{"compound": "orthorhombic MgO5V2", "space_group": "Cmcm, No. 63", "system": "(010) slab, on: anion", "method": "r²SCAN+U", "adsorption energy of atomic hydrogen on a surface anion [eV]": -0.59}
{"compound": "Mg2Ni3Si Laves phase", "method": "r2SCAN", "V/N [A^3/atom]": 12.9}
{"compound": "Mn2Fe5Al", "space_group": "R-3m", "method": "r2SCAN", "density [g/cc]": 6.87, "energy relative to competing phases [meV atom⁻¹]": 148, "energy of cohesion [eV/atom]": 4.13, "DOS(EF) [per eV per atom]": 0.80}
{"compound": "In2Ge2O7", "space_group": "Fd-3m", "method": "r²SCANh", "theoretical minimum direct energy gap [eV]": 3.07, "density [g/cc]": 7.08, "energy relative to competing phases [meV atom⁻¹]": -6, "measured": "In2Ge2O7 (C2/m): band gap 4.43 eV"}
{"compound": "BaGe2", "space_group": "Pnma", "system": "(210) surface", "method": "RPBE", "remark": "on (210), C next to Ge, O to Ba and Ge", "RPBE energy of CO2 fragments coadsorbed on neighboring sites [eV]": 0.57}
{"compound": "pyrite-type Se2Zn", "space_group": "Pa-3, No. 205", "method": "DD-RSH-CAM with spin-orbit coupling", "theoretical energy gap [eV]": 1.80}
{"compound": "LaTe3", "space_group": "Cmcm", "method": "r²SCAN+rVV10", "bulk modulus B0 [GPa]": 42}
{"compound": "triclinic Al8Mg7N8O8Pb", "space_group": "P1, No. 1", "method": "HSE06", "theoretical energy gap [eV]": 3.95}
{"compound": "tetragonal CeNOsP", "space_group": "P4/nmm, No. 129", "method": "r2SCAN", "net magnetization [μB/atom]": 0.00}
{"compound": "MgPd2Au", "space_group": "I4/mmm", "system": "(112) surface", "method": "r2SCAN", "work function φ [eV]": 4.41}
{"compound": "cubic MoNb", "space_group": "Fd-3m, No. 227", "method": "r2SCAN", "net magnetization [μB/atom]": 0.00}
{"compound": "face-centered cubic Sr", "method": "vdW-DF3-opt2", "E_f [eV/atom]": 0.00}
{"compound": "monoclinic BaHf4N6", "space_group": "P21/m, No. 11", "method": "r2SCAN", "V/N [A^3/atom]": 15.2}
{"compound": "tetragonal BaMnP2Ru", "space_group": "P4/nmm, No. 129", "method": "r2SCAN", "net magnetization [μB/atom]": 0.00}
{"compound": "tetragonal Cd15MgSe32Zn16", "space_group": "I-4m2, No. 119", "method": "HSEsol", "E_f [eV/atom]": -0.80}
{"compound": "tetragonal B4Fe4Pr", "space_group": "P42/n, No. 86", "method": "r2SCAN", "E_f [eV/atom]": -0.28}
{"compound": "orthorhombic GaPSr", "space_group": "Pnma, No. 62", "method": "r2SCAN", "minimum swap energy ΔE_swap over pairs of unlike atoms [eV]": 2.93}
{"compound": "monoclinic O19Os4Sr7", "space_group": "C2/m, No. 12", "method": "r2SCAN", "maximum magnetic moment on an individual atom [μB]": 0.91, "saturation magnetization [T]": 0.00, "magnitude of the spin polarization at the Fermi level [%]": 0.00}
{"compound": "orthorhombic BaIn2O4", "space_group": "Pnma, No. 62", "method": "r2SCAN", "theoretical energy gap [eV]": 2.50, "measured": "BaIn2O4 (monoclinic, P21/c): band gap 2.8 eV (powder, diffuse reflectance)"}
{"compound": "Ti6Ga2O", "space_group": "C2/m", "system": "no spin", "method": "r2SCAN", "E_f [eV/atom]": -0.97}
{"compound": "Pd4S", "space_group": "P-421c", "system": "(100) surface", "method": "RPBE", "surface energy [J/m2]": 0.81}
{"compound": "hexagonal AsNi2Te2", "space_group": "P63/mmc, No. 194", "method": "r²SCAN+rVV10", "shear elastic modulus [GPa]": 15, "tensile modulus [GPa]": 40}
{"compound": "GaAl15C8S8", "space_group": "C2", "method": "r²SCANh", "net magnetization [μB/atom]": 0.00}
{"compound": "Ca7PtSn16O32", "space_group": "P1", "method": "HSE06", "theoretical energy gap [eV]": 2.89}
{"compound": "triclinic Ho4O12Zr3", "space_group": "P-1, No. 2", "method": "G₀W₀@r²SCAN", "remark": "4f levels left out", "theoretical electronic energy gap Eg in the G0W0 approximation [eV]": 6.44}
{"compound": "Cu2ZrSe3", "space_group": "C2/m", "method": "HSE06", "V/N [A^3/atom]": 21.5}
{"compound": "orthorhombic N4PrTa2", "space_group": "Cmcm, No. 63", "method": "r2SCAN", "V/N [A^3/atom]": 12.3}
{"compound": "θ-NTa", "space_group": "P-6m2, No. 187", "system": "(30-31) slab", "method": "PBEsol", "surface energy [J/m2]": 3.22}
{"compound": "tetragonal As2Ga4GeSe", "space_group": "I-42m, No. 121", "method": "r²SCAN+rVV10", "density [g/cc]": 5.24, "energy relative to competing phases [meV atom⁻¹]": 0, "energy of cohesion [eV/atom]": 3.51}
{"compound": "orthorhombic CaO2Sr", "space_group": "Pnma, No. 62", "system": "(110) slab", "method": "r2SCAN", "surface energy [J/m2]": 1.04}
{"compound": "rhombohedral In2O6SnZn", "space_group": "R3, No. 146", "method": "HSE06", "V/N [A^3/atom]": 12.0}
{"compound": "Gd3NbO7", "space_group": "Cmcm", "method": "r²SCAN+rVV10", "V/N [A^3/atom]": 13.5}